First-principles data

## diamond cubic elemental silicon(111) surface, 6.3 Å film, hydrogen-capped
HSE06 hybrid DFT results
calculated minimum direct band gap: 2.698 eV
measured: bulk Si (diamond, Fd-3m): smallest direct gap = 3.4 eV (approximate)

## Na3Cl2Br (space group I4/mmm), (110) surface, 5.7 Å film
r2SCAN meta-GGA results
calculated minimum direct band gap: 5.668 eV

## CdHgZnTe₃ (cadmium mercury zinc telluride) (space group Imm2, #44), (010) surface, 4.6 Å film
HSE06@PBE results
calculated minimum direct band gap: 2.264 eV

## GaAl₂Sb₃ (gallium aluminum antimonide) (space group P3m1, #156), (112̄0) surface, 6.6 Å film
DFT (PBEsol) results
remark: doubtful: the gap is so narrow that the bands may be crossed or inverted
calculated minimum direct band gap: 0.351 eV

## rutile-type zirconium(IV) oxide(100) surface, 7.4 Å film
r2SCAN meta-GGA results
calculated minimum direct band gap: 4.104 eV
measured: bulk ZrO2 (monoclinic, P21/c): smallest direct gap = 5.3 eV (electron energy loss spectroscopy)

## thallium indium sulfide-III
PBE0@PBE results
calculated minimum direct band gap: 2.567 eV
measured: TlInS2 (monoclinic layered, C2/c): smallest direct gap = 2.28 eV (300 K, optical measurements)

## zincblende indium monophosphide(110) surface, 4.2 Å film
DFT (PBE) results
calculated minimum direct band gap: 1.830 eV
measured: bulk InP (zincblende, F-43m): band gap = 1.34 eV (298 K, direct)

## InScO₃ (indium scandium oxide) (space group C2/m, #12), (001) surface, 13.1 Å film
optB88-vdW results
calculated minimum direct band gap: 2.843 eV

## InGa2P2As (space group Imm2)
HSE06@PBE results
calculated minimum direct band gap: 1.510 eV

## Al₂PAs(112̄0) surface (space group R3m, #160), 7.9 Å film
HSEsol results
calculated minimum direct band gap: 2.248 eV

## orthorhombic thallium monofluoride (space group Pbcm, #57), two-dimensional (2D) nanosheet, 3 layers
HSE06@PBE results
calculated minimum direct band gap: 4.059 eV

## 4H-carborundum(101̄0) surface, 5.3 Å film, hydrogen-capped
PBE0@PBE results
calculated minimum direct band gap: 4.882 eV
measured: bulk SiC (3C, F-43m): smallest direct gap = 6.0 eV (298 K)

## rhombohedral diindium trioxide(0001) surface, 12.1 Å film
HSE06@PBE results
calculated minimum direct band gap: 2.711 eV
measured: bulk In2O3 (Ia-3): band gap = 2.6 eV

## MgZn₂O₃ (magnesium zinc oxide) (space group Imm2, #44)
HSE06@PBE results
calculated minimum direct band gap: 3.272 eV
measured: MgZn2O3 (alloy, P63mc): band gap = 3.99 eV (film, optical transmission)

## diantimony tritelluride (space group Pnma, #62), two-dimensional (2D) nanosheet, 1 layer
HSE06@PBE results
calculated minimum direct band gap: 1.202 eV

## B1 magnesium monoxide(110) surface, 11.9 Å film
HSE06@PBE results
calculated minimum direct band gap: 3.716 eV
measured: bulk MgO (magnesia, Fm-3m): band gap = 7.8 eV